Calculations on Ti3Pt4 in I4/mmm, no. 139 with r²SCAN+SOC yield a DOS within ~0.2 eV of E_F of 0.710 states/eV per atom.
With MACE-MPA-0 (machine-learned potential), we obtain for V6Mo3ZnRu2 in Immm, no. 71 an enthalpy of formation of -0.17 eV/atom.
Calculations on HgTe in Pmmn with PBEsol yield a G_VRH of 7.09 GPa, an E_Hill of 18.86 GPa, a polycrystalline Poisson's ratio ν (Hill average) of 0.330, a polycrystalline longitudinal sound velocity of 1.962 km s⁻¹, a polycrystalline shear wave velocity of 0.989 km s⁻¹ and a Θ_D (elastic) of 98.56 K. When HgTe (F-43m) is measured, the shear modulus is 14.6 GPa (290 K, Hill average from single-crystal stiffnesses), the Young's modulus is 39.4 GPa (290 K, Hill average from single-crystal stiffnesses), the Poisson's ratio is 0.344 (isotropic average of measured elastic constants) and the longitudinal speed of sound is 2.76 km/s (298 K). When HgTe (cubic, F-43m) is measured, the Debye temperature is 143 K.
With LDA, we obtain for Na3ClBr2 in P-3m1, no. 164 a volume of 23.1 Å3/atom.